* Mn$_3$PtGe in P2$_1$3, cubic: r²SCAN V/N 15.3 A^3/atom
* CsNiPdF$_5$ in Imma, orthorhombic: r2SCAN+U magnetization M 0.00 μ_B/atom
* MgHgSiS$_4$ in I$\bar{4}$, tetragonal: r2SCAN+rVV10 E$_{form}$ -0.86 eV per atom
* dipotassium manganate in Pnma, orthorhombic: r2SCAN+U (remark: the magnetic order is undecided) highest magnetic moment on any atom 0.81 Bohr magnetons, net magnetization 0.10 T, FM stabilisation energy against the most favourable competing order 0.0 meV per magnetic atom
* Rb$_2$Te$_5$ in C2/m, monoclinic: HSE calculated smallest valence-to-conduction band separation at the same k-point 1.09 eV
* Sr$_3$Fe$_2$O$_7$ in Cmcm, orthorhombic: r²SCAN (remark: the magnetic order is undecided) highest magnetic moment on any atom 3.34 Bohr magnetons, net magnetization 0.00 T, absolute DOS spin polarization at E$_F$ 0.0 %, FM stabilisation energy against the most favourable competing order 0.0 meV per magnetic atom [observed: Sr3Fe2O7 (I4/mmm): ordered moment = 3.58 μB (for Fe, give or take 0.11, the in-plane moment of an elliptical helix, smaller along c, at 10 K, by neutron diffraction, on a single crystal)]
* V2PO4F in Cc: r²SCAN E$_{form}$ -2.32 eV per atom
* Gd$_3$Ni$_2$ in C2/m, monoclinic: r²SCAN calculated band gap 0.00 eV
* LiFeNiGe in F$\bar{4}$3m, cubic: r²SCAN highest magnetic moment on any atom 3.17 Bohr magnetons, net magnetization 0.00 T, absolute DOS spin polarization at E$_F$ 0.0 %, FM stabilisation energy against the most favourable competing order -70.9 meV per magnetic atom
* NaRaAs in P$\bar{6}$2m, hexagonal: r2SCAN+rVV10 ρ$_{calc}$ 5.63 g/cm3, formation energy ΔE$_{cp}$ relative to the most competing phases -63 meV/atom, energy of cohesion 2.93 eV per atom
* Rb$_2$NaScAs$_2$O$_6$ in P$\bar{3}$m1, trigonal: HSE calculated smallest valence-to-conduction band separation at the same k-point 4.68 eV
* NaAlTe$_2$ in I4/mcm, tetragonal: HSEsol calculated band gap 2.01 eV
* Cr$_2$OCl$_2$ in C2/m, monoclinic: r2SCAN+U highest magnetic moment on any atom 3.02 Bohr magnetons, net magnetization 0.00 T, FM stabilisation energy against the most favourable competing order -160 meV per magnetic atom
* TlMoF$_4$ in I4$_1$md, tetragonal: r2SCAN+U largest altermagnetic splitting between spin-up and spin-down bands 0.28 eV, average altermagnetic spin splitting 0.037 eV, energy of the lowest non-altermagnetic order relative to the lowest altermagnetic order 5.6 meV per magnetic atom
* Gd3S5 in P1: GGA-PBE ρ$_{calc}$ 5.86 g/cm3, energy of cohesion 5.23 eV per atom
* InTaCl$_6$ in C2/c, monoclinic: G0W0 with the Bethe-Salpeter equation (from r2SCAN) lowest zero-momentum exciton energy E$_X$ (G0W0/BSE) 3.41 eV, calculated excitonic binding energy entering the optical bandgap 0.71 eV